Q: What does phonons at Γ and the response to a field (r2SCAN) give for wurtzite GaP (temperature: 900, bands: hse06, carriers: electrons, doping: 19)?
A: The static permittivity, as AMSET was given it is 11.1 and the polar phonon's effective energy is 49 meV.

Task: estimate the HSE06 hybrid DFT result for rhombohedral PtSeS [R3m].
Answer: complexity factor of the electrons in HSE06 3.9, electron mass in HSE06, in the lightest direction 0.43 mₑ, electron mass in HSE06, in the heaviest direction 0.56 mₑ, least vertical distance from the electrons' band to the next, near its edge, in HSE06 1.42 eV, assured complexity factor of the electrons in HSE06 3.7 and assured density-of-states mass of the electrons in HSE06 1.04 mₑ

Task: estimate the r2SCAN meta-GGA result for rhombohedral ScAl$_3$ [R$\bar{3}$m].
Answer: energy of formation -0.47 eV per atom
Experiment gives ScAl3 (L12 ordered cubic, Pm-3m) a formation enthalpy of -174 kJ/mol, or -0.451 eV/atom (300 K).

Q: What does r2SCAN meta-GGA give for Nb3MoC4 [Cmmm]?
A: The net moment is 0.00 μB per atom.

Task: estimate the r2SCAN meta-GGA result for a (102)-oriented tetragonal CoAl$_5$Te$_3$O$_{18}$ surface [P4$_2$nm] (spin polarisation off).
Answer: surface energy 1.72 J/m²

Q: What does r2SCAN meta-GGA give for triclinic Sr$_3$Nb$_3$Mo$_4$S$_{14}$F$_3$ [P1]?
A: The net moment is 0.00 μB per atom.

Task: estimate the DD-r2SCANH with spin-orbit coupling result for ZnAlON [R3m].
Answer: calculated band gap 4.64 eV

Task: estimate the r2SCAN meta-GGA result for Mg6NbO8 [Cmmm].
Answer: volume 10.2 Å³ per atom